DFT results

Calculations on ZrMoO6 [Pmm2] (-2% biaxial strain in the (100) plane) with PET-OMAD-S (machine-learned potential) yield a volume of 15 Å³/atom.
With r2SCAN, we obtain for Ge2Si5C5 [Cm] (at 12 GPa) (remark: doubtful: the cells may differ in a second way, such as a distortion that only some of them made, so their differences needn't come from the stated change) a volume of 12 Å³/atom.
With PBEsol, we obtain for Mo₅RuAl₂ [P4̄m2] (under biaxial strain of +0.8% in the (110) plane) a volume of 15 Å³/atom.
Calculations on tetragonal Ruddlesden-Popper Sr₃Hf₂O₇ [I4/mmm] (pressure: 5 GPa) with PBE yield a volume of 14 Å³/atom.
Calculations on Sn7Si [P-43m] with PBE yield a volume of 34 Å³/atom.
Calculations on PbCaTi2O6 [P4/mmm] with MACE-MPA-0 (machine-learned potential) yield a volume of 12 Å³/atom.
With PBEsol, we obtain for RuCo₂Si₃ [P4/mmm] a volume of 11 Å³/atom.
Calculations on TbAu2In [Fm-3m] with PBEsol yield a volume of 21 Å³/atom. Experimentally, it has a volume of 20.65 Å³/atom (diffraction).
With PBE, we obtain for RhCo₄Ag [P6̄] (under biaxial strain of +4.5% in the (101̄0) plane) a volume of 13 Å³/atom.
Calculations on PbZrO3 [P4mm] with CHGNet 0.3.0 (machine-learned potential) yield a volume of 15 Å³/atom. Measurements on PbZrO3 (Pbam) find a volume of 14.27 Å³/atom (100 K, diffraction).
Calculations on GaAl₂N₃ [Cmcm] with PBE yield a volume of 10 Å³/atom.
With LDA, we obtain for Mg₂Zn₅O₇ [R3m] (pressure: 16 GPa) a volume of 11 Å³/atom.
With PBE, we obtain for rhombohedral Bi [R3̄m] (pressure: 6 GPa) a volume of 32 Å³/atom. When Bi (R-3m) at ambient pressure is measured, the volume is 34.99 Å³/atom (4 K, diffraction).
Calculations on AsSbSTe₂ [R3m] with PBE+D3(BJ) yield a volume of 26 Å³/atom.
With r2SCAN+D4, we obtain for Ga₃Al₂As₄Sb [R3m] a volume of 24 Å³/atom.
Calculations on Ge₂S₃Se [P3m1] with rev-vdW-DF2 yield a volume of 21 Å³/atom.
Calculations on 4H-SiC [P63mc] with PET-OMat-S (machine-learned potential) yield a volume of 10 Å³/atom. When SiC (R3m) is measured, the volume is 10.35 Å³/atom (diffraction).
With PET-OMat-S (machine-learned potential), we obtain for Ta3CN2 [Cm] a volume of 12 Å³/atom.
With PET-OMat-S (machine-learned potential), we obtain for Ru₄GeSi [P6̄m2] a volume of 14 Å³/atom.
Calculations on Ag₃Zn [Pm3̄m] with PW91 yield a volume of 17 Å³/atom.
With PBEsol, we obtain for Rb2GeSe3 [C2/m] (-1.5% biaxial strain in the (001) plane) a volume of 33 Å³/atom. Measurements on unstrained Rb2GeSe3 (C2/m) find a volume of 33.99 Å³/atom (diffraction).
Calculations on TaSbSe₅ [I4mm] with WC yield a volume of 45 Å³/atom.
With PBEsol, we obtain for La₅N₄As [C2/m] a volume of 20 Å³/atom.
With PBEsol, we obtain for HfZr₂TiO₈ [P4̄2m] a volume of 11 Å³/atom.
Calculations on Fe₆Co₅Ni [Cmmm] (under biaxial strain of +1% in the (100) plane) with PET-OMat-S (machine-learned potential) yield a volume of 12 Å³/atom.
With r2SCAN, we obtain for BiAuNAs [R3m] (at 3 GPa) a volume of 21 Å³/atom.
Calculations on ScGa2AlO6 [R3] with WC yield a volume of 10 Å³/atom.
With PBEsol, we obtain for HfNb₂CN₂ [Imm2] (+1.2% [010] uniaxial strain) a volume of 11 Å³/atom.
Calculations on CrWN2 [P-3m1] with PBE (remark: doubtful) yield a volume of 9 Å³/atom.
Calculations on Ca₃PCl₃ perovskite with PBEsol yield a volume of 25 Å³/atom. In the lab, it shows a volume of 26.22 Å³/atom (diffraction).
Calculations on Ti5CN4 [Immm] with GFN1-xTB (tight binding) yield a volume of 9 Å³/atom.
Calculations on rhombohedral double perovskite Ba₂BiTaO₆ (under biaxial strain of +1% in the (0001) plane) with PBE yield a volume of 16 Å³/atom.